Computed values

- AsSe2 (space group No. 5): r²SCAN+D4 (remark: without LO-TO splitting) maximum zone-center phonon frequency (no LO-TO splitting) 281 cm⁻¹
- MnNi3Ge2 (space group No. 11): r²SCAN volume 12.6 Å^3/atom
- Ba2Hf3O8 (space group No. 12): the RPA on the rivals' mixture (on r²SCAN's orbitals) E_RPA(compound) − E_RPA(competing phases) 116 meV/atom
- ThZr5N5 (space group No. 12): r²SCAN calculated bandgap energy 0.00 eV
- ordered Sr0.8Ca0.2O (space group No. 12), neutral oxygen vacancy, under oxygen-rich conditions: r²SCAN ΔEf 6.92 eV
- Zr2PbC (space group No. 194): r²SCAN heat of formation -0.80 eV atom⁻¹
- Rh7Sn (space group Fm-3m): r²SCAN spin polarization P of the electric current (P < 0 for minority spin) 0.00 %, min. plasma freq. over all directions 6.71 eV, maximum directional plasma frequency ωp,max 6.71 eV, ρλ product 5.8 10⁻¹⁶ Ω m², ρλ along the best axis 5.8 10⁻¹⁶ Ω m², resistivity–mean free path product along the least favorable axis 5.8 10⁻¹⁶ Ω m²
- BaY6Si3B6O24F2 (space group P3m1), (02-21) surface: r²SCAN (remark: may be polar) surface formation energy 1.49 J/m^2
- DyMnGe (space group No. 62): r²SCAN volume 19.7 Å^3/atom [expt.: volume = 19.43 Å³/atom (diffraction)]
- Mg3HgS4 (space group P-43m), interstitial B: a hydrogen-like model (on r²SCAN's band mass) (remark: a hydrogen-like estimate) EC − ED 0.04 eV
- (010)-oriented AgMgGaSe3 surface (space group No. 8): r²SCAN surface formation energy 0.34 J/m^2
- AuO (space group No. 12): G0W0@r²SCAN (with r²SCAN's spin-orbit coupling added) calculated smallest direct gap from G0W0 with spin-orbit coupling 1.20 eV, calculated direct QP gap minus fundamental QP gap (G_0W_0, SOC included) 0.46 eV